Calculated properties

NaBaCoH$_{6}$ [F$\bar{4}$3m, no. 216] by DFT-HSE06 → volume 12.0 Å³ per atom
Fe$_{5}$Co$_{3}$Ni$_{6}$ [Cm, no. 8] by DFT-r2SCAN → magnetic moment 1.63 μB per atom
ZrCoGe [Pnma, no. 62], +0.5% biaxial strain parallel to (001) by DFT-HSE06 → calculated band gap 0.00 eV
MnPdPtO$_{6}$ [P$\bar{3}$1c, no. 163] by DFT-HSE06 (remark: doubtful: it includes the strain energy of another functional's geometry) → energy relative to the P312 order 0.177 meV/atom
C4Cl6Ge2O4Ru [P21/c], at 3 GPa by PET-OMat-S+D3(BJ) (machine-learned potential) → volume 18.6 Å³ per atom; vs experimental value: C4Cl6Ge2O4Ru (P21/c) at ambient pressure: volume = 22.58 Å³/atom (diffraction)
delafossite CuInO2 [R-3m], -1.5% uniaxial strain along [1-100] by DFT-PBEsol → lattice constant a 3.277 Å, lattice constant c 17.37 Å, density 6.426 g/cm³, mean distance to the nearest neighbour 1.912 Å, mean transverse strain 0.398 %; vs experimental value: unstrained CuInO2 (R-3m): a = 3.292, c = 17.388 Å (diffraction)
Zn$_{8}$SeTe$_{7}$ [Pmm2, no. 25], +1.2% shear deformation between [100] and [001] by DFT-HSE06 → calculated smallest direct gap 1.965 eV, median energy of the optical transitions 5.436 eV
face-centered cubic Ir, +3% biaxial strain in (110), no Poisson relaxation by DFT-PBEsol → density of states within about 0.2 eV of the Fermi level 1.007 states/eV per atom, mean Fermi velocity 7.255 10⁵ m/s, energy relative to the unstrained cell 67.84 meV/atom, mean in-plane stress, positive in tension 23.62 GPa
BaSr$_{2}$MgAs$_{2}$O [I4mm, no. 107], fixed BaSr$_{2}$MgSb$_{2}$O cell by DFT-HSE06 → electron effective mass 0.11 electron masses
NaAlTe2 [I-42d] by PET-OMat-S (machine-learned potential) (remark: doubtful: it relaxed to a cell whose proportions differ from the given one's by over 8%) → elastic constant C44 12.50 GPa, Poisson's ratio (Hill average) 0.343, longitudinal speed of sound in a polycrystal 2.980 km/s, transverse speed of sound in a polycrystal 1.458 km/s, elastic Debye temperature 149.1 K
PbTe [P6$_{3}$/mmc, no. 194], uniaxial ε_[0001] = +2%, ε$_{⊥}$ = 0 by PBEsol0 → calculated band gap 1.08 eV; vs experimental value: unstrained PbTe (Fm-3m): band gap = 0.32 eV (298 K)
CaCo$_{2}$Ge$_{2}$ [I4/mmm, no. 139], fixed CaCo$_{2}$Sn$_{2}$ cell by HISS → calculated band gap 0.00 eV
Sc$_{5}$IrGa$_{2}$ [I4/mmm, no. 139] by MACE-MPA-0 (machine-learned potential) → formation energy -0.52 eV per atom
Hf$_{2}$SnSe$_{6}$ [C2/m, no. 12], +3.6% shear deformation between [010] and [100] by r2SCAN+rVV10 → calculated smallest direct gap 1.032 eV
CaGaF$_{5}$ [Immm, no. 71] by DFT-r2SCAN (remark: doubtful) → hole mass (harmonic mean over directions) 7.001 m_e
ScTi3Bi2P2 [P3m1], P3m1 order with 26% unlike pairs by DFT-r2SCAN → volume 19.7 Å³ per atom